Calculated properties

Formula & Symmetry & System & Functional & Remark & Result & measured \\
\hline
Co2PtNiSi4 & Pm & - & DFT (r2SCAN) & - & volume per atom 12.5 A^3/atom & - \\
Co$_2$ZrSi$_2$ & I4/mmm, No. 139 & -2.25% uniaxial strain parallel to [110] & DFT (LDA) & - & volume per atom 12.6 A^3/atom & - \\
CaSnO$_3$ & R3m, No. 160 & - & rigid-ion Morse (force field) & - & volume per atom 13.0 A^3/atom & CaSnO3 (Pm-3m): volume 10.97 Å³/atom (diffraction) \\
Ti$_3$Mo$_3$Al$_2$C$_4$ & P3m1, No. 156 & at 7.5 GPa & PET-OMat-S (machine-learned potential) & - & volume per atom 12.1 A^3/atom & - \\
MoCoGe & P-62m & - & DFT (LDA) & - & magnetic moment per atom 0.18 μ_B/atom & - \\
PbZn$_3$Se$_2$Te$_2$ & Cm, No. 8 & (010) in-plane biaxial strain of -1.2% & PBE+D3 & - & volume per atom 28.7 A^3/atom & - \\
BiAlPd$_{6}$ & P4/mmm & -1% uniaxial strain along [001] & PET-MAD-S 1.6 (machine-learned potential) & - & volume per atom 15.9 A^3/atom & - \\
ordered W$_{0.5}$Mo$_{0.5}$O$_3$ & P4/nmm, No. 129 & (001) in-plane biaxial strain of +1% & DFT (r2SCAN) & - & perpendicular strain ε$_⊥$ along the (001) normal -0.994 % & - \\
Sc2In2AlN5 & C2/m & +1.5% uniaxial strain along [010] & DFT (PBEsol) & - & electron band mass 0.53 m_e & - \\
Ta$_2$O$_5$ & Cmmm, No. 65 & +1.6% strain along the [100] axis, no transverse cell relaxation & DFT (PBEsol) & - & hole conductivity effective mass (directional harmonic mean) 2.194 m_e & - \\
BiSb & R3m & - & DFT (PBE) & - & volume per atom 34.8 A^3/atom & - \\
BeZnS2 & R3m & +1% biaxial strain in the (0001) plane & PBE+U & - & volume per atom 17.6 A^3/atom & - \\
1T-HfSe2 & P-3m1 & +1.5% shear strain between [11-20] and [0001] & optB88-vdW & without LO-TO splitting & top zone-centre optical mode 207 1/cm & - \\
NiP$_2$S$_4$ & C2/m, No. 12 & - & DFT (PBE) & - & volume per atom 18.7 A^3/atom & - \\
TiWO$_5$ & Amm2, No. 38 & (100) in-plane biaxial strain of -1.5% & DFT (PBE) & - & DOS within ~0.2 eV of E$_F$ 0.088 states/eV per atom; strain energy 9.784 meV per atom; average in-plane stress (tensile positive) -7.668 GPa & - \\
TlCu$_2$Br$_3$ & Cmcm, No. 63 & cell parameters taken from CsCu$_2$Br$_3$ & HSEsol & - & calculated band gap E$_g$ 2.77 eV & - \\